DFT (LDA) predicts that InFe3O6 (R3) ((0001) plane strained biaxially by +1.5%) has a magnetization M of 0.5 μB/atom. rev-vdW-DF2 predicts that CrAlCl6 (R3) has a magnetization M of 0.4 μB/atom. AM05 gives H4MnO2Cl2 (C2/m) a magnetization M of 0.6 μB/atom. DFT-PBE predicts that BaIrO3 (Pm-3m) (remark: doubtful) has a magnetization M of 0.2 μB/atom. As measured, BaIrO3 (9-layer polytype, C2/m) has a saturation moment per atom of 0.006 μB (5 K, magnetisation). DFT (LDA) predicts that a 2D sheet of AgCrP2Se6 (in-plane uniaxial ε = +1.2%, ⊥ shortest lattice translation) has a magnetization M of 0.3 μB/atom. DFT-PBE gives CoCu (C2/m) (ordered C2/m structure) a magnetization M of 0.8 μB/atom. revPBE predicts that PdFe (P-6m2) has a magnetization M of 1.6 μB/atom. Measurements on Fe0.5Pd0.5 (alloy, Fm-3m) find a saturation moment per atom of 1.604 μB. DFT (LDA) predicts that PrAu2Al2 (P4/nmm) has a magnetization M of 0.5 μB/atom. DFT-PBE predicts that CrMnS2 (Imm2) has a magnetization M of 1.8 μB/atom. DFT-HSE06 gives rutile MnF2 a magnetization M of 0.0 μB/atom. DFT (LDA) gives KNaFeF4 (I4mm) (under uniaxial strain of +2% in the [001] direction) a magnetization M of 0.0 μB/atom. rev-vdW-DF2 gives CrMnP2S6 (C2) ((001) plane strained biaxially by +1%) a magnetization M of 0.7 μB/atom. DFT-PBE gives FeCoNi2 (Pmma) (at the lattice parameters of FePtNi2) a magnetization M of 1.4 μB/atom. WC gives Li2NbOsO6 (R-3) a magnetization M of 0.2 μB/atom. DFT-PBEsol gives Co3Pt2Pd (P4/mmm) (under uniaxial strain of +1.6% in the [110] direction) a magnetization M of 1.1 μB/atom. DFT-r2SCAN predicts that Zn6MnO8 (Fm-3m) has a magnetization M of 0.2 μB/atom.